DFT results

Mg3(AsO4)2 (P21/c) by hybrid DFT (HSE06) => net magnetic moment μ 0.00 μB/atom
monoclinic NiMo₂O₇ (P2/c) by r2SCAN+U+rVV10 => net magnetic moment μ 0.00 μB/atom
rhombohedral ZrSn(BO₃)₂ (R3̄) by DFT (r2SCAN) => net magnetic moment μ 0.00 μB/atom
Ba15EuSc16O40 (Pm) by DFT (r2SCAN) (remark: the magnetic order is undecided) => net magnetic moment μ 0.10 μB/atom
monoclinic K₄Ce₃O₇(O₂) (Cm) by DFT (r2SCAN) => net magnetic moment μ 0.00 μB/atom
RbGa3Te4 (P2/m) by r2SCAN+rVV10 => net magnetic moment μ 0.00 μB/atom
LaPaO4 (I41/amd) by hybrid DFT (HSE06) => net magnetic moment μ 0.00 μB/atom
Y2Mn2O7 (Fd-3m) by r2SCAN+U => net magnetic moment μ 0.55 μB/atom; vs measured: saturation moment per atom = 0.4818 μB (powder, 5 K, magnetization versus field)